Computed values

Os2Sb (P21/m), no spin
functional: DFT-r2SCAN
volume: 21 Å³ per atom

Ti2AlC MAX phase
functional: DFT-r2SCAN
volume: 14 Å³ per atom

PdPS (Pbcn)
functional: r2SCAN+rVV10
volume: 18 Å³ per atom

Al3NbO6 (Cmcm)
functional: DFT-r2SCAN
volume: 10 Å³ per atom

Sr2FeRuO6 (P2_1/c)
functional: r2SCAN+U
volume: 12 Å³ per atom

NbF (P1)
functional: DFT-r2SCAN
volume: 19 Å³ per atom

Cu9ZnTa4Ni2S16 (I-42m)
functional: DFT-r2SCAN
volume: 21 Å³ per atom

Bi2Sb2PoSe2 (R-3m)
functional: r2SCAN+D4
volume: 32 Å³ per atom

Hf3MoN6 (Pnma)
functional: DFT-r2SCAN
volume: 13 Å³ per atom

Cs4CdSbAs (R3m)
functional: DFT-r2SCAN
volume: 52 Å³ per atom

Zr2CrMn2Pd13 (P-62m)
functional: DFT-r2SCAN
volume: 15 Å³ per atom

ZrGaSi2 (Cmcm)
functional: DFT-r2SCAN
volume: 18 Å³ per atom

ZnNbF6 (P-1)
functional: r2SCAN+U
volume: 13 Å³ per atom

MnSi2 (Cmcm)
functional: DFT-r2SCAN
volume: 12 Å³ per atom

ZnGaPO (P3)
functional: r2SCAN+rVV10
volume: 16 Å³ per atom

SrCaAgF5 (P4/nmm)
functional: DFT-r2SCAN
volume: 15 Å³ per atom

PdSnGe (Cmce)
functional: DFT-r2SCAN
volume: 20 Å³ per atom

Cd3IrO6 (Ia-3)
functional: DFT-r2SCAN
volume: 14 Å³ per atom

FeB2 (P21/m)
functional: DFT-r2SCAN
volume: 8 Å³ per atom
experiment: FeB2 (P6/mmm): volume 8.12 Å³/atom (diffraction)

Co6InN3 (Pmm2)
functional: DFT-r2SCAN
volume: 15 Å³ per atom

CuSc2Te2F4 (C2/m)
functional: r2SCAN+rVV10
volume: 20 Å³ per atom

MgZnBe4N4 (R3m)
functional: DFT-r2SCAN
volume: 8 Å³ per atom

Ta8Sn (P-3m1)
functional: DFT-r2SCAN
volume: 18 Å³ per atom

Zn3CoTe5 (P3)
functional: r2SCAN+rVV10
volume: 27 Å³ per atom